{"compound": "CrN", "space_group": "P63/mmc", "method": "LDA", "volume [Å³/atom]": 7.7, "observed": "CrN (Fm-3m): volume 8.92 Å³/atom (diffraction)"}
{"compound": "ZrSnS4", "space_group": "P2/m", "method": "PBE+D3(BJ)", "volume [Å³/atom]": 22.3}
{"compound": "Pd2SnGe", "space_group": "Pmn21", "method": "LDA", "energy of formation [eV/atom]": -0.54}
{"compound": "ordered Na0.5Li0.5Te0.5Se0.5", "space_group": "P3m1", "system": "2 + 2 superlattice", "method": "HSE03", "theoretical band gap [eV]": 0.62}